formula  space group  case  functional  result  experiment
Ca2HgO2Cl2  C2/m  -  MACE-MPA-0+D3(BJ) (machine-learned potential)  shear modulus (Hill average) 14.76 GPa; Young's modulus (Hill average) 40.39 GPa; Poisson's ratio (Hill average) 0.368; longitudinal speed of sound in a polycrystal 3.923 km/s; transverse speed of sound in a polycrystal 1.792 km/s; elastic Debye temperature 222.2 K  -
Y2CoNi4Ge3  P-4m2  -  PET-OMat-S (machine-learned potential)  shear modulus (Hill average) 40.79 GPa; Young's modulus (Hill average) 110.3 GPa; elastic constant C11 171.6 GPa; elastic constant C12 77.99 GPa; elastic constant C13 115.4 GPa; elastic constant C33 174.7 GPa  -
Mg2SiTe4  I-42m  -  optPBE-vdW  shear modulus (Hill average) 10.09 GPa; Young's modulus (Hill average) 26.53 GPa; elastic constant C11 36.68 GPa; elastic constant C12 13.62 GPa; elastic constant C13 21.42 GPa  -
Ru2NiPdSi2  P4/mmm  -  SevenNet-l3i5 (machine-learned potential)  shear modulus (Hill average) 35.70 GPa; Young's modulus (Hill average) 100.7 GPa; elastic constant C11 301.2 GPa; elastic constant C12 198.3 GPa; elastic constant C13 186.2 GPa; elastic constant C33 169.1 GPa  -
Ta8Ni3Pt  I4/m  -  EAM (force field)  shear modulus (Hill average) 51.83 GPa; Young's modulus (Hill average) 141.0 GPa; highest zone-centre vibration of the computed cell 285.1 cm⁻¹; energy relative to the P422 order 3.552 meV/atom; Poisson's ratio (Hill average) 0.360; longitudinal speed of sound in a polycrystal 3.880 km/s  -
Ag4Pb  R-3m  -  MACE-MPA-0 (machine-learned potential)  shear modulus (Hill average) 14.25 GPa; Young's modulus (Hill average) 39.34 GPa; elastic constant C11 76.95 GPa; elastic constant C12 46.11 GPa; elastic constant C13 40.38 GPa; elastic constant C33 83.07 GPa  -
TlNiInF6  P312  -  r²SCAN  shear modulus (Hill average) 13.51 GPa; Young's modulus (Hill average) 36.44 GPa; elastic constant C11 76.27 GPa; elastic constant C12 45.68 GPa; elastic constant C13 28.16 GPa; elastic constant C33 38.98 GPa  -
ordered TaW0.2Mo0.8  P4/mmm  -  MACE-MPA-0 (machine-learned potential)  shear modulus (Hill average) 80.48 GPa; Young's modulus (Hill average) 220.1 GPa; elastic constant C11 469.1 GPa; elastic constant C12 180.0 GPa; elastic constant C13 180.9 GPa; elastic constant C33 469.2 GPa  -
AgScInAl  Pmmm  -  PET-OMAD-S (machine-learned potential)  shear modulus (Hill average) 40.57 GPa; Young's modulus (Hill average) 104.6 GPa; Poisson's ratio (Hill average) 0.289; longitudinal speed of sound in a polycrystal 4.594 km/s; transverse speed of sound in a polycrystal 2.501 km/s; elastic Debye temperature 312.0 K  -
SrNbF6  Fm-3m  -  PET-MAD-S 1.6 (machine-learned potential)  shear modulus (Hill average) 15.24 GPa; Young's modulus (Hill average) 41.44 GPa; elastic constant C11 130.1 GPa; elastic constant C12 8.52 GPa; elastic constant C44 2.78 GPa; Poisson's ratio (Hill average) 0.359  -
Hf3B2  P4/mbm  on the lattice of Ta3B2  PET-OMat-S (machine-learned potential)  shear modulus (Hill average) 111.6 GPa; Young's modulus (Hill average) 290.9 GPa; elastic constant C11 402.9 GPa; elastic constant C12 162.6 GPa; elastic constant C13 203.9 GPa; elastic constant C33 291.9 GPa  -
NiAlF6  R-3  -  PET-OMat-S (machine-learned potential)  shear modulus (Hill average) 53.38 GPa; Young's modulus (Hill average) 118.3 GPa; elastic constant C11 104.1 GPa; elastic constant C12 -12.28 GPa; elastic constant C13 40.59 GPa; elastic constant C33 149.3 GPa  -
CO2-III  -  -  rVV10  shear modulus (Hill average) 4.78 GPa; Young's modulus (Hill average) 12.41 GPa; energy relative to the Pnma structure -3.66 meV/atom; Poisson's ratio (Hill average) 0.298  CO2 (Pa-3): Poisson's ratio 0.26 (80 K); CO2 (solid, Pa-3): Young's modulus 13.12 GPa (80 K)
WPd3  Pm-3n  on the lattice of WNi3  EAM (force field)  shear modulus (Hill average) 55.67 GPa; Young's modulus (Hill average) 162.0 GPa; elastic constant C11 928.4 GPa; elastic constant C12 437.2 GPa; elastic constant C44 5.85 GPa; Poisson's ratio (Hill average) 0.455  -
FeCo2Ge  P4/mmm  -  MACE-MPA-0 (machine-learned potential)  shear modulus (Hill average) 74.72 GPa; Young's modulus (Hill average) 199.6 GPa; elastic constant C11 321.3 GPa; elastic constant C12 94.99 GPa; elastic constant C13 188.9 GPa; elastic constant C33 231.4 GPa  -
Ga4SbP3  P63mc  -  r²SCAN  shear modulus (Hill average) 49.66 GPa; Young's modulus (Hill average) 122.5 GPa; elastic constant C11 147.9 GPa; elastic constant C12 46.64 GPa; elastic constant C13 30.87 GPa  -
HfMgTi2P2  I4mm  -  SevenNet-0 (machine-learned potential)  shear modulus (Hill average) 28.99 GPa; Young's modulus (Hill average) 80.12 GPa; elastic constant C11 139.1 GPa; elastic constant C12 92.68 GPa; elastic constant C13 97.62 GPa; elastic constant C33 167.2 GPa  -
Zn3SeTe2  I-4m2  -  PET-MAD-S 1.6 (machine-learned potential)  shear modulus (Hill average) 26.45 GPa; Young's modulus (Hill average) 67.51 GPa; elastic constant C11 90.48 GPa; elastic constant C12 21.08 GPa; elastic constant C13 39.14 GPa; elastic constant C33 72.95 GPa  -
CuCoPtPd  Pmmm  -  EAM (force field)  shear modulus (Hill average) 57.24 GPa; Young's modulus (Hill average) 156.7 GPa; Poisson's ratio (Hill average) 0.368; longitudinal speed of sound in a polycrystal 4.497 km/s; transverse speed of sound in a polycrystal 2.052 km/s; elastic Debye temperature 293.2 K  -
HgCu5  Amm2  -  PET-MAD-S 1.6 (machine-learned potential)  shear modulus (Hill average) 27.97 GPa; Young's modulus (Hill average) 77.58 GPa; energy relative to the P-62m structure 28.65 meV/atom; Poisson's ratio (Hill average) 0.387; longitudinal speed of sound in a polycrystal 3.743 km/s; transverse speed of sound in a polycrystal 1.609 km/s  -
FeCo3Pd  Imm2  -  MACE-MPA-0 (machine-learned potential)  shear modulus (Hill average) 64.66 GPa; Young's modulus (Hill average) 170.9 GPa; Poisson's ratio (Hill average) 0.321; longitudinal speed of sound in a polycrystal 5.161 km/s; transverse speed of sound in a polycrystal 2.649 km/s; elastic Debye temperature 383.5 K  -
Ti3Pb5  Pmmm  -  PET-OMat-S (machine-learned potential)  shear modulus (Hill average) 13.83 GPa; Young's modulus (Hill average) 38.53 GPa; Poisson's ratio (Hill average) 0.393; longitudinal speed of sound in a polycrystal 2.806 km/s; transverse speed of sound in a polycrystal 1.177 km/s; elastic Debye temperature 136.4 K  -
Au3Ag7  C2/m  -  PET-OMAD-S (machine-learned potential)  shear modulus (Hill average) 40.02 GPa; Young's modulus (Hill average) 108.5 GPa; Poisson's ratio (Hill average) 0.356; longitudinal speed of sound in a polycrystal 3.653 km/s; transverse speed of sound in a polycrystal 1.728 km/s; elastic Debye temperature 226.6 K  -
Mg2GeO4  P-3m1  -  GGA-PBEsol  shear modulus (Hill average) 63.76 GPa; Young's modulus (Hill average) 161.5 GPa; elastic constant C11 173.5 GPa; elastic constant C12 72.96 GPa; elastic constant C13 61.92 GPa  Mg2GeO4 (spinel, Fd-3m): shear modulus 110 GPa (single crystal, 298 K)